{"compound": "Hf3ZrSb4O2", "space_group": "Amm2, no. 38", "method": "vdW-DF3-opt1", "electronic DOS in a window of about ±0.2 eV centered on the Fermi energy [states/eV per atom]": 0.174}
{"compound": "LaAuAl", "space_group": "P-6m2, no. 187", "method": "optB88-vdW", "lowest zone-center optical phonon frequency (negative if imaginary) [cm-1]": 94.06}
{"compound": "MnAl6Sn2", "space_group": "P-62m, no. 189", "method": "HSE06", "calculated VBM–CBM gap [eV]": 0.0}
{"compound": "Mn2Fe3Co2Pt", "space_group": "C2/m", "system": "+3.6% uniaxial strain along [001], other dimensions held", "method": "PBEsol", "electronic DOS in a window of about ±0.2 eV centered on the Fermi energy [states/eV per atom]": 0.649, "spin polarization around the Fermi energy [%]": 19.21, "maximum site-projected spin moment [μ_B]": 3.044, "uniaxial stress σ (positive in tension) [GPa]": 8.939}
{"compound": "Au6ZnGa", "space_group": "Cmmm, no. 65", "method": "vdW-DF3-opt2", "calculated VBM–CBM gap [eV]": 0.0}
{"compound": "CdAg3", "space_group": "P6_3/mmc, no. 194", "method": "HSE06", "calculated VBM–CBM gap [eV]": 0.0}
{"compound": "In6N4PAs", "space_group": "P3m1", "system": "+1% biaxial strain in the (0001) plane", "method": "PBEsol", "remark": "doubtful", "E_strain [meV/atom]": 1.777}
{"compound": "Mg3Cd2ZnSe6", "space_group": "P3m1, no. 156", "method": "r²SCAN", "CBM effective mass [m0]": 0.16}
{"compound": "Ir2Rh3Ag", "space_group": "P3m1, no. 156", "method": "PBEsol", "mean atomic volume [A^3/atom]": 14}
{"compound": "NaNCO", "space_group": "R3m, no. 160", "system": "pressurized to 8 GPa", "method": "LDA", "mean atomic volume [A^3/atom]": 11, "observed": "NaNCO (R3m) at ambient pressure: volume = 13.93 Å³/atom (diffraction)"}
{"compound": "Pd4Ag", "space_group": "R-3m, no. 166", "system": "ε_[11-20] = +2%, uniaxial", "method": "LAK", "remark": "doubtful: the average over energy may be far from the value at the Fermi level itself, and can even change the other way", "electronic DOS in a window of about ±0.2 eV centered on the Fermi energy [states/eV per atom]": 1.493}
{"compound": "YMnPdP2", "space_group": "I-4m2", "system": "on the lattice of YMnNiP2", "method": "PBEsol+SOC", "calculated VBM–CBM gap [eV]": 0.0}
{"compound": "Sn2PtS3Se3", "space_group": "P3m1, no. 156", "system": "(0001) in-plane biaxial strain of -0.8%", "method": "HSE06+D3", "calculated VBM–CBM gap [eV]": 1.1}
{"compound": "TiNiAl4", "space_group": "F222, no. 22", "method": "LDA", "electronic DOS in a window of about ±0.4 eV centered on the Fermi energy [states/eV per atom]": 0.739}
{"compound": "Fe3Ir2Ni5", "space_group": "P3m1", "method": "r²SCAN", "remark": "doubtful: it includes the strain energy of another functional's geometry", "formation energy [eV atom⁻¹]": 0.1}
{"compound": "W2MoS5Te", "space_group": "P3m1, no. 156", "method": "GFN1-xTB (tight binding)", "remark": "doubtful: it relaxed to a cell whose proportions differ from the given one's by over 8%", "mean atomic volume [A^3/atom]": 17}
{"compound": "Hf3TiSe8", "space_group": "R-3m, no. 166", "method": "r²SCAN+D3(BJ)", "formation energy [eV atom⁻¹]": -1.5}
{"compound": "B20 CrGe", "system": "ε_[111] = +0.75%, uniaxial", "method": "r²SCAN", "total magnetic moment per atom [μB/atom]": 1.0}
{"compound": "RhC6N6H3", "space_group": "P-31m, no. 162", "system": "(0001) in-plane biaxial strain of -2.4%", "method": "r²SCAN", "E_strain [meV/atom]": 0.856, "mean biaxial stress (tension positive) [GPa]": -0.432}
{"compound": "Se2S", "space_group": "P2_1, no. 4", "method": "PET-OMAD-S+D3(BJ) (machine-learned potential)", "remark": "doubtful: it relaxed to a cell whose proportions differ from the given one's by over 8%", "mean atomic volume [A^3/atom]": 22}
{"compound": "Sc4S3Te3", "space_group": "Cm, no. 8", "method": "PET-OMat-S+D3(BJ) (machine-learned potential)", "formation energy [eV atom⁻¹]": -1.5}
{"compound": "Hg2Li2SrP2", "space_group": "R-3m, no. 166", "method": "r²SCAN", "electronic DOS in a window of about ±0.2 eV centered on the Fermi energy [states/eV per atom]": 0.557}
{"compound": "VNi5Cu2", "space_group": "I4/mmm, no. 139", "method": "r²SCAN", "formation energy [eV atom⁻¹]": -0.1}
{"compound": "B11 TiAu", "space_group": "P4/nmm, no. 129", "system": "(110) in-plane biaxial strain of +3%", "method": "PET-OMAD-S (machine-learned potential)", "E_strain [meV/atom]": 24.75, "mean biaxial stress (tension positive) [GPa]": 7.491}